Calculations on AgCoPO4 (space group P-1) with r²SCAN+U+rVV10 yield a bulk modulus of 85 GPa.

Calculations on Mg2Cd3TeS4 (space group P21) with HSE06 yield a calculated least direct gap of 2.74 eV.

Calculations on Ba4Ir2O9 (space group P-3m1) with PBEsol+DMFT at 600 K yield a magnetic ions' share of the states at the poorer edge of the gap by DMFT, taken as 0 if there is no gap or a wide band sets it of 0.00 %.

With r2SCAN, we obtain for BaPd5 (space group P6/mmm) a magnetic moment of 0.0 μB/atom.

With r2SCAN, we obtain for Hf7SiO16 (space group P1) a shear modulus of 73 GPa and a Young's modulus of 191 GPa.

With r2SCAN, we obtain for the (001) facet of CaCu2P2 (space group I4/mmm) a work function of 2.9 eV.

With r2SCAN, we obtain for RuSi4P4 (space group P1) a formation energy of -0.4 eV/atom.

Calculations on Ba6N3H2Br (space group P-3m1) with r2SCAN yield a volume of 26 Å³/atom.

With r2SCAN, we obtain for Sc5Ti3N8 (space group R-3m) a shear modulus of 187 GPa and a Young's modulus of 447 GPa.

Calculations on Ti2TaMo2 (space group R-3m) with r²SCAN+rVV10 yield a formation energy of -0.1 eV/atom.

Experiment gives Ti6Si2B (P-62m) a volume of 14.86 Å³/atom (diffraction). With r2SCAN, we obtain for Ti6Si2B (space group P-62m) a volume of 15 Å³/atom.

With r2SCAN, we obtain for CdV2O4 (space group Fd-3m) a calculated least direct gap of 0.72 eV.